Computed values

Formula; Space group; System; Method; Remark; Result; experiment
rutile GeO2; P42/mnm; -; DFT-LDA; -; volume 9 Å³ per atom; volume = 9.22 Å³/atom (diffraction)
TlGaAlP3; Imm2, no. 44; -; HSE06@PBE; -; calculated band gap 1.4 eV; -
Cu4In3ScO8; P2/m, no. 10; -; DFT-LDA; doubtful; hole mass (harmonic mean over directions) 2.901 m_e; -
W2Mo2Se7Te; Cm, no. 8; +0.75% biaxial strain in the (100) plane; GFN1-xTB (tight binding); doubtful: it relaxed to a cell whose proportions differ from the given one's by over 8%; "energy relative to the unstrained cell 1.080 meV/atom; mean in-plane stress, positive in tension 1.196 GPa"; -
TiWAl4; Amm2; +1% uniaxial strain along [001]; EAM (force field); -; "energy relative to the unstrained cell 0.186 meV/atom; uniaxial stress, positive in tension 0.372 GPa"; -
MoIn2B2; Imm2, no. 44; -; PET-MAD-S 1.6 (machine-learned potential); -; lowest optical phonon at the zone centre (negative if imaginary) 78.50 cm⁻¹; -
InAlPSb; Pmm2; +2% biaxial strain in the (001) plane; r²SCAN; -; "energy relative to the unstrained cell 6.201 meV/atom; mean in-plane stress, positive in tension 1.776 GPa"; -
CuMnSe2; P3m1, no. 156; -; GGA-PBEsol; -; magnetic moment 1.1 μB per atom; -
cubic lithium bismuthide; -; -; GGA-PBEsol; without LO-TO splitting; highest zone-center phonon 323 cm⁻¹; -
HgZnS2; P3m1, no. 156; -; PET-OMat-S (machine-learned potential); -; volume 23 Å³ per atom; -
titanium monosilicide; Cmmm, no. 65; -; r²SCAN; without LO-TO splitting; highest zone-center phonon 366 cm⁻¹; -
HfIr2NiSi4; Pm, no. 6; +1.6% biaxial strain in the (010) plane; PET-MAD-S 1.6 (machine-learned potential); -; "energy relative to the unstrained cell 5.180 meV/atom; mean in-plane stress, positive in tension 3.474 GPa"; -
K2SnTe3; Cmce, no. 64; -2.25% biaxial strain in the (010) plane; GGA-PBE; -; "longest distance from Sn to its first shell of neighbours 2.860 Å; strain normal to the (010) plane 1.374 %"; -
GeSiO4; I-4, no. 82; -1% uniaxial strain along [100]; GGA-PBEsol; -; electron effective mass 0.56 electron masses; -
Ba2PrSbO6; Fm-3m, no. 225; -; GGA-PBEsol; doubtful: the average over energy may be far from the value at the Fermi level itself, and can even change the other way; density of states within about 0.2 eV of the Fermi level 0.574 states/eV per atom; -
CoSi; Pmmn; -; MS2; -; "density of states within about 0.2 eV of the Fermi level 0.333 states/eV per atom; mean Fermi velocity 4.321 10⁵ m/s; spin polarisation near the Fermi level -8.97 %; largest spin moment on one atom 0.670 μB"; -
Si3Ge2Sn; Imm2, no. 44; +2.4% biaxial strain in the (001) plane; GFN1-xTB (tight binding); -; volume 25 Å³ per atom; -
AgCu5Sn2; Pm, no. 6; -2% biaxial strain in the (010) plane; PET-MAD-S 1.6 (machine-learned potential); -; "energy relative to the unstrained cell 5.344 meV/atom; mean in-plane stress, positive in tension -2.920 GPa"; -
AlPN2; -; isolated sheet; GGA-PBE; doubtful; hole mass (harmonic mean over directions) 2.154 m_e; -
TiGe2TaO6; Fm-3m, no. 225; -; MS2; -; calculated band gap 0.0 eV; -
CdZnS2; P3m1, no. 156; -; mBJ; -; electron effective mass 0.30 electron masses; -
MgZnO2; Pmn21; -2% biaxial strain in the (001) plane; GGA-PBE; -; "hole mass (harmonic mean over directions) 0.848 m_e; energy relative to the unstrained cell 6.014 meV/atom; mean in-plane stress, positive in tension -3.979 GPa"; -
Ta5NbN6; P-6, no. 174; -; SevenNet-0 (machine-learned potential); -; elastic constant C44 108.5 GPa; -
CsSnI2Br perovskite; P4/mmm, no. 123; +1.5% uniaxial strain along [100]; GGA-PBEsol; -; "lattice constant c 5.742 Å; density 4.371 g/cm³; mean distance to the nearest neighbour 3.236 Å; shortest distance from Br to its first shell of neighbours 2.871 Å; longest distance from Br to its first shell of neighbours 2.871 Å; mean transverse strain -0.145 %"; -